Computed values

Q: What does r²SCAN give for ZrGe2SiO8 [C2] (C2 order with 50% unlike pairs) (remark: doubtful: it includes the strain energy of another functional's geometry)?
A: The formation energy is -2.42 eV per atom.

Task: estimate the r²SCAN result for ZrCo6Ge6 [P6/mmm] (-1.5% (0001) biaxial strain).
Answer: density of states within about 0.4 eV of the Fermi level 0.625 states/eV per atom

In experiments on Hf (P63/mmc), the volume is 22.38 Å³/atom (diffraction).
Task: estimate the PBEsol result for Hf [Im-3m].
Answer: volume 21.4 Å³ per atom

Task: estimate the HSE06@PBE result for ordered Ba0.5Sr0.5ZrO3 [Amm2] (+2.4% (001) biaxial strain).
Answer: computed band gap 4.87 eV

Task: estimate the PBE result for ordered MoSi0.5Ge1.5 [Pm].
Answer: density of states within about 0.4 eV of the Fermi level 0.132 states/eV per atom

Q: What does PBEsol give for ordered AlSb0.25P0.25As0.5 [Pm] (-3% (001) biaxial strain) (remark: doubtful: the gap is so narrow that the bands may be crossed or inverted)?
A: The computed band gap is 0.14 eV.

Q: What does PW91 give for Pd2AlSi2 [P-3m1]?
A: The density of states within about 0.2 eV of the Fermi level is 0.417 states/eV per atom.

Task: estimate the HSE06@PBE result for insoluble anhydrite (CaSO4) (-4.5% biaxial strain in (010), no Poisson relaxation).
Answer: computed smallest direct gap 9.106 eV

Task: estimate the PBEsol result for EuTe [Fm-3m] (uniaxial [111] strain of +2%, laterally clamped) (remark: doubtful).
Answer: density of states within about 0.2 eV of the Fermi level 0.716 states/eV per atom and spin polarisation near the Fermi level 83.91 %

Task: estimate the PET-OMAD-S (machine-learned potential) result for HgPbO3 [R32].
Answer: volume 14.5 Å³ per atom

When TiN (Fm-3m) is measured, a = 4.242 Å (rock-salt, relaxed) and the density is 5.43 g/cm³ (theoretical (fully dense) value).
Task: estimate the LDA result for osbornite (TiN).
Answer: lattice constant a 4.177 Å, density 5.639 g/cm³, mean distance to the nearest neighbour 2.089 Å, shortest distance from N to its first shell of neighbours 2.089 Å and longest distance from N to its first shell of neighbours 2.089 Å

Q: What does r²SCAN give for NbAl5 [P6322]?
A: The formation energy is -0.23 eV per atom.

Q: What does PET-OMAD-S (machine-learned potential) give for Y2O3 [R-3c] (+1.5% biaxial strain in (0001), no Poisson relaxation)?
A: The energy relative to the unstrained cell is 7.928 meV/atom and the mean in-plane stress, positive in tension is 5.689 GPa.

Task: estimate the PBE result for ordered AlP0.8As0.2 [R3m].
Answer: lowest optical phonon at the zone centre (negative if imaginary) 63.00 cm⁻¹ and mean electronic relative permittivity 8.372

Q: What does PET-OMat-S (machine-learned potential) give for MgSnAs2 [Ima2] (remark: doubtful: it relaxed to a cell whose proportions differ from the given one's by over 8%)?
A: The volume is 23.3 Å³ per atom.

Q: What does PET-OMat-S (machine-learned potential) give for YC2 [P6/mmm]?
A: The elastic constant C11 is 84.72 GPa, the elastic constant C12 is 270.2 GPa, the elastic constant C13 is 147.3 GPa, the elastic constant C33 is 298.0 GPa and the elastic constant C44 is 167.2 GPa.